1. tetragonal Pd2 Sr1 Zn2 (space group I4/mmm): r²SCAN volume 19.9 Å³ per atom
2. rhombohedral B2 C2 Hf1 Ti2 (space group R$\bar{3}$m): r²SCAN volume 10.1 Å³ per atom
3. rhombohedral Sb1 Te2 Tl1 (space group R$\bar{3}$m): rev-vdW-DF2 volume 33.8 Å³ per atom [measured: volume 32.93 Å³/atom (diffraction)]
4. tetragonal Be4 Cd1 Te5 (space group P$\bar{4}$m2): r2SCAN+rVV10 volume 24.6 Å³ per atom
5. orthorhombic Ca1 Cu2 Ga1 (space group Pnma): r²SCAN volume 17.6 Å³ per atom
6. tetragonal Cd1 In1 (space group I4$_{1}$/a): r²SCAN volume 25.6 Å³ per atom
7. triclinic Au7 Cs3 (space group P$\bar{1}$): rev-vdW-DF2 volume 29.9 Å³ per atom
8. rhombohedral Al2 Ba3 Si3 (space group R32): vdW-DF3-opt2 volume 30.5 Å³ per atom
9. tetragonal Ag2 Cd2 Hg1 (space group I4/mmm): r2SCAN+rVV10 volume 19.1 Å³ per atom
10. orthorhombic Hf1 N3 O1 Rb2 Ta1 (space group Pbca): r²SCAN volume 19.9 Å³ per atom
11. hexagonal Ca1 Si8 Y3 (space group P6/mmm): GGA-PBEsol volume 18.8 Å³ per atom
12. BeW6O12 (space group R-3): r²SCAN volume 12.2 Å³ per atom